When Al3As2Sb (P3m1) ((0001) in-plane biaxial strain of +1%) is calculated with SevenNet-0+D3(BJ) (machine-learned potential) (remark: without LO-TO splitting), the ω_max(Γ) is 337 cm^-1.
When Cu4BN2Cl (P4/mmm) is calculated with vdW-DF-cx (remark: without LO-TO splitting), the ω_max(Γ) is 1341 cm^-1.
When cubic perovskite LaAlO3 is calculated with MACE-MPA-0 (machine-learned potential) (remark: without LO-TO splitting), the ω_max(Γ) is 623 cm^-1.
When Ti5Nb (Pmmm) is calculated with PET-MAD-S 1.6 (machine-learned potential) (remark: doubtful: it relaxed to a cell whose proportions differ from the given one's by over 8%; without LO-TO splitting), the ω_max(Γ) is 204 cm^-1.
When a sheet of GeSb2Te4 is calculated with DFT (PBEsol) (remark: without LO-TO splitting), the ω_max(Γ) is 179 cm^-1.
When Mn3SO6 (R3) is calculated with PET-OMat-S (machine-learned potential) (remark: without LO-TO splitting), the ω_max(Γ) is 695 cm^-1.
Experimentally, GaP (F-43m) has a highest zone-centre phonon of 366 cm⁻¹ (300 K, infrared reflectivity). We ran PET-MAD-S 1.6 (machine-learned potential) on hexagonal GaP (remark: without LO-TO splitting) and found that its ω_max(Γ) is 363 cm^-1.
Measurements on Si0.5Ge0.5 (diamond-type random alloy, Fd-3m) find a highest zone-centre phonon of 490 cm⁻¹ (film, 300 K, Raman scattering). We ran PET-OMAD-S (machine-learned potential) on ordered Si0.5Ge0.5 (P3m1) ([0001] axis strained by +2%, remaining dimensions unchanged) (remark: without LO-TO splitting) and found that its ω_max(Γ) is 465 cm^-1.
We ran DFT (PBEsol) on Cs2PtGe2 (P-3m1) (remark: without LO-TO splitting) and found that its ω_max(Γ) is 395 cm^-1.
When ordered Rb0.5Li0.5BiO2 (C2) is calculated with SevenNet-0+D3(BJ) (machine-learned potential) (remark: without LO-TO splitting), the ω_max(Γ) is 535 cm^-1.
When HfOS (P213) is calculated with DFT-LDA (remark: without LO-TO splitting), the ω_max(Γ) is 624 cm^-1.
We ran GFN1-xTB (tight binding) on C2GeSi5 (Cm) (remark: without LO-TO splitting) and found that its ω_max(Γ) is 684 cm^-1.
We ran r2SCAN meta-GGA on YIr2 (Fd-3m) (in the unit cell of YAl2) (remark: without LO-TO splitting) and found that its ω_max(Γ) is 150 cm^-1.
In the lab, Si (Fd-3m) shows a highest zone-centre phonon of 520 cm⁻¹ (diamond cubic, single crystal, micro-Raman). When Si is calculated with r2SCAN meta-GGA (remark: without LO-TO splitting), the ω_max(Γ) is 518 cm^-1.
When Li6MnCl8 (Fm-3m) is calculated with PET-OMat-S (machine-learned potential) (remark: without LO-TO splitting), the ω_max(Γ) is 378 cm^-1.
When TiMoGe (P-62m) is calculated with PET-OMat-S (machine-learned potential) (remark: without LO-TO splitting), the ω_max(Γ) is 301 cm^-1.